Crystal & Symmetry & System & Method & Calculated band gap E_g [eV] & measured \\
\hline
trigonal Mn3PdPt2 & P3m1, trigonal & spin-unpolarized & HSE & 0.0 & - \\
tetragonal NbYO4 & - & under biaxial strain of -2% in the (001) plane & HSE & 5.5 & unstrained NbYO4 (C2/c): band gap 4.4 eV (transmittance) \\
monoclinic Ru2As3P & Pm, monoclinic & under biaxial strain of +2.4% in the (001) plane & GLLB-SC & 0.3 & - \\
CaLa2HfO6 & R-3 & - & LDA & 4.3 & - \\
Ga5Al3N4Sb4 & R3m & - & GGA-PBEsol & 0.0 & - \\
orthorhombic GaIn2ScN4 & Cmmm, orthorhombic & - & HSE & 2.0 & - \\
hexagonal CoKBr3 & P6_3/mmc, hexagonal & spin-unpolarized & r²SCAN & 0.0 & - \\
trigonal SnHfS2Te2 & P-3m1, trigonal & under biaxial strain of +1% in the (0001) plane & rev-vdW-DF2 & 0.0 & - \\
triclinic C7H8P2O2 & P-1, triclinic & - & rVV10 & 1.1 & - \\
hexagonal AlB2 & P6/mmm, hexagonal & uniaxial strain ε = +3% along [11-20] & v2-sregTM & 0.0 & - \\
TlNbOBr4 & C2 & +1.6% biaxial strain in the (010) plane, other dimensions held & HSE & 1.9 & - \\
rhombohedral Al2SnNi4Y & R-3m, rhombohedral & - & GGA-PBEsol & 0.0 & - \\